First-principles data

Within r²SCAN+rVV10, Sr₃H₃I₂Br in P4/nmm is found to have a shear modulus of 17.4 GPa and a Young's modulus of 42.5 GPa. Within HSE06 hybrid DFT, YAuO2 in P63/mmc is found to have a theoretical least direct gap of 3.64 eV, a theoretical band gap with spin-orbit coupling of 3.35 eV, a density of 8.02 g/cm³ and an energy above competing phases of 30 meV/atom. Pa₃Mo₃Ga₈ in Immm was studied in r2SCAN meta-GGA, where its formation energy equals -0.3 eV per atom. Within r²SCAN+rVV10, BaCd3Te4 in P3121 is found to have a formation energy of -0.9 eV per atom. NaZn₃GaO₅ in P1 was studied in r²SCAN, averaged at 300 K, where its mean hole mass equals 2.62 mₑ. magnesium chlorite (Mg(ClO₂)₂) in C2/m was studied in HSE06 hybrid DFT, where its theoretical band gap equals 3.5 eV. Within DFT (PBEsol), ytterbium rhodium silicide (YbRh₂Si₂) in I4/mmm is found to have a phonon-limited resistivity at 300 K along the best direction of 5.99 μΩ cm, a ratio of the highest to the lowest resistivity by direction of 1.93, a phonon-limited resistivity at 77 K by Ziman's formula of 1.17 μΩ cm, a rise of the phonon-limited resistivity with temperature at 300 K of 0.39 % per K, a Drude lifetime of the electrons at 300 K of 33.8 fs and a plasma energy in PBEsol of 4.05 eV. Within rev-vdW-DF2, Sb₂PoTe₂ in P3̄m1 is found to have a volume of 34 Å³ per atom. Within r2SCAN meta-GGA, KCu₃Se₃ in Pm3̄n is found to have a net magnetic moment of 0.0 μB per atom. Within r2SCAN meta-GGA, Mg₃AsH in Pm3̄m is found to have a density of 2.98 g/cm³, a cohesive energy of 2.13 eV/atom and a states at Fermi level of 0.335 per eV per atom. Within r²SCAN+rVV10, thallium tungstate (Tl₂WO₄) in P3̄m1 is found to have a net magnetic moment of 0.0 μB per atom. Within HSE06 hybrid DFT, InSbF6 in R-3 is found to have a theoretical least direct gap of 4.88 eV. Within r²SCAN+rVV10, CaB2O4 in Pbcn is found to have a net magnetic moment of 0.0 μB per atom. When CaTiO3 (Pnma) is measured, the smallest direct gap is 3.5 eV (orthorhombic perovskite, Gamma-Gamma, approximate). orthorhombic CaTiO3 in Pnma was studied in HSE06 hybrid DFT, where its theoretical least direct gap equals 3.92 eV. In the lab, MoB (I41/amd) shows a bulk modulus of 311 GPa (powder, angle-dispersive X-ray diffraction in a diamond anvil cell). Within PBEsol, Reuss's bound at 300 K, β-molybdenum monoboride in Cmcm is found to have a Reuss bulk modulus at 300 K by PBEsol of 317 GPa. Within r2SCAN meta-GGA, Sc₂TaMoC₄ in R3̄m is found to have a formation energy of -0.6 eV per atom. Within r2SCAN meta-GGA, Zr₅Bi₃Sb in P6₃/mcm is found to have a volume of 23 Å³ per atom. potassium graphite (KC₈) in P6/mmm was studied in r2SCAN meta-GGA, where its density equals 1.98 g/cm³, its energy above competing phases equals 6 meV/atom, its cohesive energy equals 6.91 eV/atom and its states at Fermi level equals 0.26 per eV per atom. Zn₂(NO₃)Cl₃ in C2 was studied in r²SCAN+rVV10, where its formation energy equals -1.0 eV per atom. Pd₂Ga₃ in P3̄m1 was studied in PBEsol, at 300 K with vibrations, where its volume at 300 K with vibrations by PBEsol equals 16.29 Å³ per atom. Li4MoPdSi2 in P-4m2 was studied in DFT (PBEsol), where its formation energy equals -0.4 eV per atom. Within TASK, GeSiON₂ in Cm is found to have a theoretical excess of the least direct gap over the band gap in TASK of 0.00 eV. PtGeTe in Pca21 was studied in r²SCAN+D4, averaged at 300 K, where its mean hole mass equals 0.23 mₑ. NaAcO₂ in R3̄m was studied in HSE06 hybrid DFT, where its volume equals 18 Å³ per atom.